Calculated properties

| Formula | Space group | Case | Theory | Remark | Result | measured |
|---|---|---|---|---|---|---|
| TaNb2Rh3 | P4/mmm | - | SevenNet-l3i5 (machine-learned potential) | - | arithmetic mean of the Voigt and Reuss shear moduli 44.65 GPa; VRH Young's modulus 125.9 GPa; C11 279.8 GPa; C12 194.0 GPa; C13 213.0 GPa; C33 282.9 GPa | - |
| HfPtPdAu | I-4m2 | - | DFT (PBEsol) | - | Debye temperature derived from elastic moduli 295.7 K | - |
| BeHg2ZnTe4 | Pmm2 | - | MACE-MPA-0 (machine-learned potential) | - | bulk modulus 41 GPa | - |
| CaCuZnAl | R3m | - | HSE06 hybrid DFT | - | formation energy per atom -0.24 eV atom⁻¹ | - |
| PtAg4Sn | C2/m | - | DFT (PBEsol) | - | bulk modulus 129 GPa | - |
| ordered Ga0.8Al0.2P0.8Sb0.2 | Imm2 | - | DFT (PBEsol) | - | bulk modulus 76 GPa | - |
| Na2BeGeSe3S | P1 | - | r2SCAN meta-GGA | - | calculated E_gap 2.59 eV | - |
| LaGe2 | R-3m | - | optPBE-vdW | - | near-Fermi-level density of states (DOS, window half-width ≈ 0.2 eV) 0.634 states/eV per atom; average Fermi velocity 4.274 10⁵ m/s | - |
| Fr2MoAgCl6 | Fm-3m | at the lattice parameters of Fr2MoAgBr6 | optPBE-vdW | without LO-TO splitting | ω_max(Γ) 250 1/cm | - |
| BaPtH4 | Immm | - | OFR2 | - | calculated E_gap 2.11 eV | - |
| Fe3PbSb2 | P-6m2 | - | DFT-LDA | - | near-Fermi-level density of states (DOS, window half-width ≈ 0.2 eV) 0.974 states/eV per atom; spin polarization near E_F -44.16 %; maximum spin magnetic moment on a single atom 2.407 μ_B | - |
| Sr4AsI5 | C2/m | - | PET-OMat-S (machine-learned potential) | - | bulk modulus 14 GPa | - |
| Cd6ZrO8 | Fm-3m | - | PBEsol+U+D3(BJ)-ATM | - | bulk modulus 132 GPa | - |
| InAlS2 | Ima2 | - | DFT (PBEsol) | - | average ε_∞ 8.857; direction-averaged n(0) 2.976 | - |
| MgCd2O3 | P-3m1 | -0.75% biaxial strain in the (0001) plane | N12 | - | mean atomic volume 11.6 Å³/atom | - |
| CaNi4O8 | R-3m | - | HISS | - | maximum spin magnetic moment on a single atom 1.749 μ_B | - |
| ordered Ga0.2In0.8N | Imm2 | - | HSE06 hybrid DFT | - | calculated E_gap 0.80 eV | Ga0.2In0.8N (alloy, P63mc): band gap 0.98 eV (film, 10 K, photoluminescence) |
| BaRh3Ga2 | P6/mmm | - | HISS | - | calculated E_gap 0.00 eV | - |
| RbNaHgF6 | P312 | - | optPBE-vdW | - | mean atomic volume 19.8 Å³/atom | - |
| SrZn3O4 | Pm-3m | - | HSE06 hybrid DFT | - | ρ_calc 6.088 g cm⁻³; nearest-neighbor distance averaged over all atoms 2.280 Å; unit-cell parameter a 4.561 Å; ⟨d_NN⟩ (Zn site, 6-fold coordination) 2.280 Å | - |
| CuAlS2 | P6_3/mmc | -1.2% strain applied along the [11-20] axis | r2SCAN+D3(BJ)-ATM | - | lowest zone-center optical phonon frequency (negative if imaginary) 22.71 1/cm; average ε_∞ 6.359; direction-averaged n(0) 2.522 | unstrained CuAlS2 (chalcopyrite, I-42d): refractive index 2.4 |
| K2HfNbO6 | Fm-3m | - | PET-OMAD-S (machine-learned potential) | without LO-TO splitting | ω_max(Γ) 837 1/cm | - |
| GeSi6C | R3m | +1.6% uniaxial strain along [1-100] | DFT (PBEsol) | - | mean atomic volume 18.2 Å³/atom | - |
| FrK4Br5 | Immm | +3.6% strain applied along the [010] axis | r2SCAN meta-GGA | - | maximum distance from Fr to its first-shell neighbors 3.626 Å; average strain perpendicular to the loading direction -0.378 % | - |
| ReAlSi | I4mm | - | WC | - | calculated E_gap 0.21 eV | - |
| ZrTiGe | I4/mmm | - | optB88-vdW | - | formation energy per atom -0.72 eV atom⁻¹ | - |
| NbCoCuAl | F-43m | - | PET-OMAD-S (machine-learned potential) | - | arithmetic mean of the Voigt and Reuss shear moduli 43.63 GPa; VRH Young's modulus 120.8 GPa; C11 208.4 GPa; C12 158.2 GPa; C44 63.13 GPa; Voigt-Reuss-Hill Poisson ratio ν_VRH 0.385 | - |
| W3TaGeSi7 | P4mm | - | PET-MAD-S 1.6 (machine-learned potential) | - | arithmetic mean of the Voigt and Reuss shear moduli 160.9 GPa; VRH Young's modulus 375.8 GPa; C11 333.9 GPa; C12 118.1 GPa; C13 86.69 GPa; C33 453.4 GPa | - |
| YAu2Si2 | I4/mmm | - | HSE06 hybrid DFT | doubtful: it includes the strain energy of another functional's geometry | formation energy per atom -0.61 eV atom⁻¹ | - |
| Ca2PdZnP2 | P-6m2 | - | SCAN | - | formation energy per atom -0.98 eV atom⁻¹ | - |
| Sn5Pb3O12 | P1 | - | HISS | doubtful: it includes the strain energy of another functional's geometry | mixing enthalpy with respect to P21/c Pb2O3 and P21/c Sn2O3 72.48 meV atom⁻¹ | - |
| LuInSe2 | R3m | - | DFT (PBEsol) | - | mean atomic volume 26.3 Å³/atom | - |